Simulation summary

[HSE06@PBE] barium disulfide (Cmmm): computed band gap = 2.18 eV; vs measured: BaS2 (C2/c): band gap = 2.72 eV (nanostructure, diffuse reflectance)
[DFT (PBE)] PdNiGeSi(1 0 0) slab (Pmn21), 3.4 Å film: surface energy = 1.15 J/m2
[DFT (PBE)] intermetallic Cu3Al4(1 0 0) slab (C2/m), 8.7 Å film: work function = 4.32 eV
[DFT (r2SCAN)] Ti5Nb (Cm), (010) surface, 4.3 Å film: computed band gap = 0.00 eV